Simulation summary

[DFT (r2SCAN)] SiGeO₄ (Cc), +0.8% (001) biaxial strain: strain normal to the (001) plane = -0.187 %
[DFT (r2SCAN)] SrLuZn₂Si₂ (P3̄m1): volume = 21.0 Å³ per atom
[PET-OMat-S (machine-learned potential)] TiRhCuGa (F4̄3m), +2.4% (111) biaxial strain: energy relative to the unstrained cell = 13.15 meV/atom, mean in-plane stress, positive in tension = 6.018 GPa
[DFT-PBEsol] Li₂Na₂HfTe₄ (C222): computed smallest direct gap = 2.705 eV
[HISS] TiP (P6̄m2): computed band gap = 0.00 eV
[DFT (r2SCAN)] MgZnHg4Se4Te2 (Cm), at 2 GPa: lowest optical phonon at the zone centre (negative if imaginary) = 17.04 cm⁻¹
[HISS] TiRhAl₆ (P4/mmm): density of states within about 0.2 eV of the Fermi level = 0.208 states/eV per atom
[DFT-PBEsol] BaSrMgSb₂ (Cmc2₁): hole mass (harmonic mean over directions) = 0.333 m_e, shear modulus (Hill average) = 19.37 GPa, Young's modulus (Hill average) = 48.37 GPa, Poisson's ratio (Hill average) = 0.249, longitudinal speed of sound in a polycrystal = 3.498 km/s
[hybrid DFT (HSE06)] RbAgH₃ (I4/mmm): elastic constant C13 = 8.11 GPa, elastic constant C33 = 25.41 GPa, elastic constant C44 = 11.58 GPa, Poisson's ratio (Hill average) = 0.196, longitudinal speed of sound in a polycrystal = 2.550 km/s, transverse speed of sound in a polycrystal = 1.568 km/s
[DFT (r2SCAN)] AlBNP (Pmc21), -1.5% biaxial strain in the (100) plane: volume = 11.3 Å³ per atom
[hybrid DFT (HSE06)] RbKO₂ (C2/c), uniaxial strain ∥ [001]: +2.25%: computed smallest direct gap = 3.703 eV, energy relative to the unstrained cell = 1.064 meV/atom, uniaxial stress, positive in tension = 0.743 GPa
[hybrid DFT (HSE06)] SrMgAu₂ (P4/mmm): bulk modulus = 54 GPa
[DFT (r2SCAN)] HfTaSi (Fmmm): formation energy = -0.70 eV per atom
[DFT (r2SCAN)] InGaS₂ (I4/mcm): volume = 23.0 Å³ per atom
[DFT (r2SCAN)] HgZn3SeTe3 (Pmm2): lowest optical phonon at the zone centre (negative if imaginary) = 27.12 cm⁻¹
[SevenNet-l3i5 (machine-learned potential)] Mg₃Ta₂NbPt₆ (Cmmm): formation energy = -0.74 eV per atom
[hybrid DFT (HSE06)] Nb₄B₂SnTe (P6̄m2), +2.4% [112̄0] uniaxial strain, lateral dimensions fixed: computed band gap = 0.00 eV
[AM05] Ca₂RhPdZn (Cm): density of states within about 0.4 eV of the Fermi level = 0.403 states/eV per atom
[hybrid DFT (HSE06)] WC-type TaN, +1.5% (101̄0) biaxial strain: volume = 10.9 Å³ per atom; vs expt.: unstrained TaN (P-6m2): volume 10.78 Å³/atom (diffraction)
[TM] ZrNbBi (I4/mmm): volume = 22.0 Å³ per atom
[HSE06+D3(BJ)] C₂F₆S (P2₁/m), under an applied pressure of 3 GPa: computed smallest direct gap = 7.003 eV
[DFT-PBEsol] AgMn₂GaSe₄ (I4̄2m) (remark: not the ground state): magnetic moment = 1.25 μB per atom
[DFT (LDA)] Tl2AlH5 (P4/mmm): computed smallest direct gap = 0.805 eV
[DFT (r2SCAN)] SrGa2O4 (C2): computed smallest direct gap = 3.610 eV
[SG4] LiCuS (F4̄3m) (remark: doubtful): static dielectric constant = 11.2
[DFT (r2SCAN)] VMo₃ (Fm3̄m): volume = 15.0 Å³ per atom
[PBEsol+D3] Al₃PSb₂ (Imm2), +1.5% (001) biaxial strain: volume = 26.3 Å³ per atom
[DFT-PBEsol] Cs2SiClBr5 (I4mm) (remark: without LO-TO splitting): highest zone-center phonon = 388 cm⁻¹
[DFT (r2SCAN)] NaIrS₂ (R3̄m): hole mass (harmonic mean over directions) = 0.888 m_e
[hybrid DFT (HSE06)] Si₂GeC (Cm): formation energy = 0.83 eV per atom
[DFT-PBEsol] Ga₃GeSe₂ (Immm): bulk modulus = 67 GPa
[hybrid DFT (HSE06)] NbW₃Ti₂C₃ (P3m1), fixed NbW₃Mo₂C₃ cell: density of states within about 0.2 eV of the Fermi level = 0.302 states/eV per atom